Computed values

* Co2Ga5Ru3 (space group R-3m, no. 166), +1.5% equibiaxial strain in (0001): r²SCAN calculated Eg 0.0 eV
* PbSSeSn (space group R3m, no. 160), (0001) biaxial strain, ε∥ = +2%, ε⊥ = 0: GGA-PBE calculated Eg 0.0 eV
* ordered Hg0.75Zn0.25S0.5Se0.5 (space group I4/mmm, no. 139): LDA calculated Eg 0.0 eV
* CGe3Si2Sn2 (space group R3m, no. 160), -3% equibiaxial strain in (0001): GGA-PBEsol calculated Eg 0.0 eV
* MgO10Sr4Ti3 (space group I-4m2, no. 119): GGA-PBEsol calculated Eg 0.0 eV
* B4Cr (space group Immm, no. 71), +1% equibiaxial strain in (010): optB86b-vdW calculated Eg 0.0 eV
* ZrMnAuIn (space group P4mm): LDA calculated Eg 0.0 eV
* AlIn2P3 (space group P3m1, no. 156): HSE06@PBE calculated Eg 2.0 eV
* HfSSe (space group C2/m, no. 12): HSE06@PBE calculated Eg 1.2 eV
* O5PW (space group P4/nmm, no. 129): GGA-PBE calculated Eg 0.0 eV
* CInZr2 MAX phase (space group P63/mmc, no. 194), -3% equibiaxial strain in (0001): vdW-DF-cx calculated Eg 0.0 eV
* AsI3, 2D sheet: HSE06 calculated Eg 2.9 eV
* alpha-AlLiO2: LDA calculated Eg 6.4 eV
* NbMo2 (space group I4/mmm): GGA-PBEsol calculated Eg 0.0 eV
* MgZnO2 (space group Pmc21): GGA-PBEsol calculated Eg 2.0 eV; vs measured: MgZnO2 (alloy, P63mc): band gap 4.5 eV (film)
* SZn (space group P6422, no. 181): GW (G0W0@PBE) calculated Eg 2.7 eV; vs measured: SZn (β (cubic)): band gap 3.6 eV (direct)